Computed values

With GGA-PBE, we obtain for rhombohedral ordered PbS0.5Se0.5 (R-3m, no. 166) (+1.5% uniaxial strain along [0001]) an average volume per atom of 29 A^3/atom.
With DFT-LDA, we obtain for orthorhombic ordered In0.5Ga0.5Sb (Pmn21, no. 31) a density ρ of 5.840 g/cc, an average distance from each atom to its closest neighbor of 2.658 angstrom, an a-axis length of 4.396 angstrom, a b-axis lattice constant of 7.649 angstrom, a unit-cell parameter c of 7.239 angstrom and a mean Sb-site bond distance (CN = 4) of 2.706 angstrom.
In experiments on MnGa2Se4 (I-4), the volume is 24.76 Å³/atom (diffraction). With GGA-PBE, we obtain for tetragonal MnGa2Se4 (I-42m, no. 121) an average volume per atom of 26 A^3/atom.
With r²SCAN, we obtain for monoclinic LuGaO3 (C2/m, no. 12) (on the lattice of InGaO3) a computed band gap E_g of 3.6 eV.
Measurements on PbSnS2 (teallite, Pnma) find a density of 6.36 g/cm³ (measured specific gravity). With GGA-PBEsol, we obtain for PbSnS2 (P4/mmm) a density ρ of 6.549 g/cc and an average distance from each atom to its closest neighbor of 2.913 angstrom.
Calculations on monoclinic BaPbZr2O6 (Cm, no. 8) with GGA-PBEsol yield a formation energy of -3.0 eV/atom.
With GGA-PBE, we obtain for NaBaLaTeO6 (F-43m) an electron effective mass of 2.91 m0.
With PET-MAD-S 1.6 (machine-learned potential), we obtain for L12 PdCu3 a formation energy of -0.1 eV/atom.
Calculations on trigonal ordered BeZn0.5Cd1.5S0.5Se2.5 (P3m1, no. 156) with RPBE yield an average volume per atom of 25 A^3/atom.
Experimentally, Na3Sb (P63/mmc) has a band gap of 1.1 eV (hexagonal, n-type photocathode). With WC, we obtain for hexagonal Na3Sb (P63/mmc) a computed band gap E_g of 0.5 eV.
Calculations on Ga4TeSeS2 (Amm2) with MACE-MPA-0 (machine-learned potential) yield an average volume per atom of 25 A^3/atom.
In the lab, Fe (bcc, Im-3m) shows a bulk modulus of 168 GPa. With r²SCAN, we obtain for cubic Fe (Fm-3m, no. 225) (remark: doubtful) a bulk modulus B of 315 GPa.
With TPSS, we obtain for monoclinic Ba2LaTaO6 (C2/m, no. 12) (remark: doubtful: it includes the strain energy of another functional's geometry) a formation energy of -3.1 eV/atom.
With r²SCAN, we obtain for orthorhombic ordered SrHf0.5Ti0.5O3 (Amm2, no. 38) a distance from O to its farthest first-shell neighbor of 2.068 angstrom.
With GGA-PBE, we obtain for monoclinic ordered WTaGe1.5Si2.5 (Pm, no. 6) a DOS near E_F (about ±0.4 eV) of 0.247 states/eV per atom.
Calculations on trigonal Ni2Au2In3Sn3 (P3m1, no. 156) (+1.6% biaxial strain in the (10-10) plane) with GGA-PBE yield a DOS near E_F (about ±0.2 eV) of 0.340 states/eV per atom.
With SevenNet-l3i5 (machine-learned potential), we obtain for orthorhombic BaSrCoNiO5 (Pmmm, no. 47) (-4.5% biaxial strain in the (100) plane) an energy relative to the unstrained structure of 31.16 meV per atom and a mean in-plane stress σ_∥ (positive = tensile) of -8.373 GPa.
In experiments on unstrained HfSe2 (P-3m1), the band gap is 1.1 eV. With HSE06@PBE, we obtain for 1T-HfSe2 (P-3m1, no. 164) (+1% biaxial strain in the (0001) plane) a computed band gap E_g of 1.1 eV.
With DFT-LDA, we obtain for MgHgSe2 (Pm) (-0.5% biaxial strain in the (001) plane) an electron effective mass of 0.07 m0.
With PET-MAD-S 1.6 (machine-learned potential), we obtain for orthorhombic HfWTi2O8 (Pmm2, no. 25) a wavenumber of the lowest-lying optical phonon at the Brillouin zone centre (negative if imaginary) of -82.85 cm⁻¹.
With optB88-vdW, we obtain for TaNb5C6 (P-6m2) a DOS near E_F (about ±0.4 eV) of 0.744 states/eV per atom.
Calculations on hexagonal Hg3Se2Te (P63mc, no. 186) with GGA-PBEsol yield an average volume per atom of 31 A^3/atom.
With r²SCAN, we obtain for monoclinic PbSe2O5 (P21/c, no. 14) (-1.5% uniaxial strain along [010], other dimensions held) an average distance from each atom to its closest neighbor of 1.801 angstrom, a minimum first-shell distance around Se of 1.670 angstrom and a distance from Se to its farthest first-shell neighbor of 1.857 angstrom.
With r²SCAN, we obtain for MgZnO2 (Pmmn) (+2.4% uniaxial strain along [001]) an electron effective mass of 0.29 m0.
With SevenNet-l3i5 (machine-learned potential), we obtain for orthorhombic TiVO4 (Cmmm, no. 65) (-3% uniaxial strain along [001]) an energy relative to the unstrained structure of 6.903 meV per atom and an axial stress under uniaxial loading (tensile positive) of -6.898 GPa.
With GGA-PBE, we obtain for rhombohedral Pt4Pd (R-3m, no. 166) (+0.8% biaxial strain in the (0001) plane) an average volume per atom of 16 A^3/atom.
With DFT-LDA, we obtain for a nanosheet of NiSnO2Cl2 a max. atomic spin moment m_s of 1.462 μ_B.
With GGA-PBE, we obtain for trigonal ordered W0.5Mo0.5S1.5Se0.5 (P3m1, no. 156) a computed band gap E_g of 0.8 eV.
With rSCAN, we obtain for BiSb (F-43m) a computed band gap E_g of 0.0 eV.
With DFT-LDA, we obtain for tetragonal ScCd4 (I4/m, no. 87) a computed band gap E_g of 0.0 eV.
Experiment gives unstrained CaCl2 (Pnnm) a refractive index of 1.52 (at 589 nm, 298 K). With GGA-PBE, we obtain for orthorhombic CaCl2 (Pnnm, no. 58) (-1.2% biaxial strain in the (010) plane) (remark: doubtful: the cell may not be fully relaxed) a wavenumber of the lowest-lying optical phonon at the Brillouin zone centre (negative if imaginary) of 23.98 cm⁻¹, an average high-frequency dielectric constant of 2.752 and a directionally averaged long-wavelength refractive index of 1.659.
With r²SCAN, we obtain for HfZr3O8 (P-4m2) (remark: doubtful) a harmonic average of the effective mass of holes over crystal directions of 1.587 m0.